Simulation summary

Calculations on MgNiFe4O8 in R3m ((0001) biaxial strain, ε = -0.8%) with r2SCAN (remark: not the ground state) yield a net spin moment of 1.57 μ_B/atom. Experimentally, MgNiFe4O8 (alloy, Fd-3m) has a saturation moment per atom of 0.2132 μB (nanostructure, 5 K, SQUID saturation magnetization).
Calculations on RuAg in Cmmm with PBE (remark: doubtful) yield a net spin moment of 0.46 μ_B/atom.
Calculations on RuFe5Pt2 in Cmmm (shear strain of +2.25% between the [100] and [010] directions) with r2SCAN yield a net spin moment of 2.10 μ_B/atom.
Calculations on a sheet of VSnS2Se2 with PBEsol yield a net spin moment of 0.11 μ_B/atom.
With rev-vdW-DF2, we obtain for CoGe in R-3m ((11-20) biaxial strain, ε∥ = +1%, ε⊥ = 0) a net spin moment of 0.12 μ_B/atom.
With r2SCAN, we obtain for MnFeTi2O6 in R3 (at 4.5 GPa) a net spin moment of 0.10 μ_B/atom.
With r2SCAN, we obtain for MnPtP in F-43m a net spin moment of 1.35 μ_B/atom.
With WC, we obtain for PtNi3 in R-3m a net spin moment of 0.60 μ_B/atom. In the lab, Ni0.75Pt0.25 (alloy) shows a saturation moment per atom of 0.44 μB.